Calculated properties

Pb3Hg3S3TeSe2 in P31m, #157 by MS2 -> calculated minimum direct band gap 0.704 eV
In2TaNbP4Cl4, sheet by DFT-LDA -> calculated minimum direct band gap 0.371 eV
wurtzite aluminium phosphide in P63mc, #186, [11-20] axis strained by +3%, remaining dimensions unchanged by GW (G0W0@PBE) -> calculated minimum direct band gap 2.999 eV; vs measured: unstrained AlP (phase not stated): smallest direct gap = 3.62 eV (77 K)
ZnSe (zinc(II) selenide) in P63mc, #186, fixed ZnS cell by GGA-PBEsol -> calculated minimum direct band gap 1.941 eV; vs measured: unstrained ZnSe (wurtzite, P63mc): band gap = 2.8 eV (300 K, direct)
cubic K2SnBr6 in Fm-3m by HSE -> calculated minimum direct band gap 2.143 eV
chalcopyrite silver aluminium selenide in I-42d, #122 by PBE+D4 -> calculated minimum direct band gap 1.180 eV; vs measured: band gap = 2.55 eV
thenardite (sodium sulphate) by r²SCAN -> calculated minimum direct band gap 5.684 eV
SiC4 in R3m, #160, (0001)-plane biaxial strain: +2% by DFT-LDA -> calculated minimum direct band gap 2.928 eV
ordered In0.375Ga0.5Al0.125S in P3m1, #156 by PBE+D3(BJ) -> calculated minimum direct band gap 1.233 eV
ScGe2SbTe5 in P3m1, #156 by HSE -> calculated minimum direct band gap 0.662 eV
rock-salt CdS in Fm-3m by GW (G0W0@PBE) -> calculated minimum direct band gap 2.725 eV; vs measured: CdS (P63mc): band gap = 2.41 eV
Cd4SSeTe2 in Pm, at 2 GPa by HSE06@PBE -> calculated minimum direct band gap 0.827 eV